Calculated properties

Calculations on GeV₂O₆ in Pnnm, orthorhombic with r²SCAN yield a net magnetic moment μ of 0.00 μB/atom.

With r²SCAN, we obtain for Hf₂NbB₄N in P6₃/mmc, hexagonal a theoretical density of 10.46 g/cm³, a decomposition energy ΔEd (compound minus competing phases) of 18 meV atom⁻¹, an E_coh of 7.25 eV/atom and a DOS at the Fermi level of 0.11 per eV per atom.

Calculations on FeCrO₂(OH)₂ in P2₁/c, monoclinic with r2SCAN+rVV10 yield a bulk modulus of 190 GPa.

With r²SCAN, we obtain for CaZn₂ in Imma, orthorhombic a cell volume per atom of 20.6 Å3/atom.

Calculations on Ni(ClO4)2 in R-3 with r2SCAN+rVV10 (remark: the magnetic order is undecided) yield a largest local moment of 1.69 Bohr magnetons, a saturation magnetisation μ_0M_s of 0.17 T and a lowest energy among non-FM spin configurations, referenced to FM of 0.0 meV per magnetic atom.

With r2SCAN+rVV10, we obtain for VWO₄ in I4₁md, tetragonal a cell volume per atom of 10.8 Å3/atom.

With GGA-PBE, we obtain for Zr₂TiMo₃ in R3̄m, rhombohedral a calculated bandgap of 0.00 eV.

Calculations on KNiCoF₆ in P4₂/mmc, tetragonal with r2SCAN+U yield a cell volume per atom of 13.4 Å3/atom.

With r²SCAN, we obtain for Zn₂GaCr₃Se₈ in R3̄m, rhombohedral a cell volume per atom of 21.1 Å3/atom.

Calculations on MgHf₄OsRh₄ in R3̄m, rhombohedral with GGA-PBE yield a cell volume per atom of 17.1 Å3/atom.

Calculations on LaLuSe3 in Cmcm with r2SCAN+rVV10 yield a calculated bandgap of 0.74 eV.

Calculations on PaOs2Si2 in I4/mmm with r²SCAN yield a formation energy of -0.76 eV/atom.

With r²SCAN, we obtain for ThMn4As4 in P2/m a formation energy of -0.65 eV/atom.

Calculations on Na₄SiSe₄ in I4̄2m, tetragonal with r²SCAN yield a cell volume per atom of 27.8 Å3/atom. Measurements on Na4SiSe4 (Pnma) find a volume of 25.83 Å³/atom (294 K, diffraction).

Calculations on Na2ZnSiS4 in Pc with r2SCAN+rVV10 yield a calculated smallest valence-to-conduction band separation at the same k-point of 3.89 eV.

With r²SCAN, we obtain for EuScNbB6 in P6mm a net magnetic moment μ of 0.00 μB/atom.